First-principles data

Task: estimate the PBE result for AuAlH₄ in Cmmm, No. 65.
Answer: density of states within about 0.2 eV of the Fermi energy 0.019 states/eV per atom

Q: What does PBE give for Li₂CoRhO₄ in C2/m, No. 12 (-0.5% (100) biaxial strain)?
A: The unit-cell parameter a is 9.567 angstrom, the unit-cell parameter b is 2.930 angstrom, the c lattice constant is 5.141 angstrom, the theoretical density is 5.611 g/cm^3, the mean nearest-neighbour (NN) spacing is 1.994 angstrom and the minimum first-shell coordination distance d_min of Li is 2.087 angstrom.

Task: estimate the PBE result for fluorite-type AuIn₂.
Answer: mean nearest-neighbour (NN) spacing 2.897 angstrom, unit-cell parameter a 6.691 angstrom and average distance from the In site to its 4 nearest neighbors 2.897 angstrom
As measured, it has a = 6.52 Å (fluorite, 298 K).

Q: What does PBEsol give for K₃As in Fm3̄m, No. 225?
A: The volume per atom is 32.2 Å3/atom.
As measured, K3As (P63/mmc) has a volume of 36.99 Å³/atom (diffraction).

Task: estimate the PBE result for a 2D sheet of Tl₃Ga₃Se₄Te₂.
Answer: calculated lowest direct band-gap energy E_dir 0.850 eV

Task: estimate the MACE-MPA-0 (machine-learned potential) result for CuInSSe in I2₁2₁2₁, No. 24.
Answer: volume per atom 23.6 Å3/atom

Task: estimate the PW91 result for La4Mn3NiSi4 in Pmm2.
Answer: net magnetization 0.29 μB per atom

Q: What does PBEsol give for YFe2Si2 in I4/mmm (+2% biaxial strain in the (001) plane, other dimensions held)?
A: The calculated bandgap is 0.00 eV.

Task: estimate the PET-MAD-S 1.6 (machine-learned potential) result for Ti2RuFeO6 in R3 (-1.5% uniaxial strain along [11-20]).
Answer: energy difference ΔE with respect to the unstrained lattice 0.895 meV/atom and uniaxial stress (tension positive) -2.113 GPa

Task: estimate the PBEsol result for TiSi in Pm3̄m, No. 221.
Answer: volume per atom 14.6 Å3/atom

Task: estimate the r2SCAN result for SnGeSi in Imm2.
Answer: volume per atom 25.5 Å3/atom

Q: What does r2SCAN give for PbCaHf₂O₆ in P4/mmm, No. 123?
A: The formation energy from the elements is -3.10 eV atom⁻¹.

Task: estimate the LAK result for face-centered cubic Ti.
Answer: Debye characteristic temperature from elastic data 402.8 K
Experimentally, Ti (P63/mmc) has a Debye temperature of 430 K (approximate value).

Task: estimate the PBE result for Y₂ScAlN₄ in R3m, No. 160 ([11̄00], [112̄0] shear strain component = +4.5%).
Answer: calculated lowest direct band-gap energy E_dir 0.976 eV

Q: What does RPBE give for sinoite (Si₂N₂O)?
A: The formation energy from the elements is -1.49 eV atom⁻¹.
Measurements on it find a formation enthalpy of -925 kJ/mol (sinoite, 298.15 K).

Q: What does SevenNet-l3i5+D3(BJ) (machine-learned potential) give for CaCl₂ in Fm3̄m, No. 225 (+3% (001) biaxial strain)?
A: The energy difference ΔE with respect to the unstrained lattice is 13.92 meV/atom and the half-trace of the in-plane stress tensor (compression negative) is 2.862 GPa.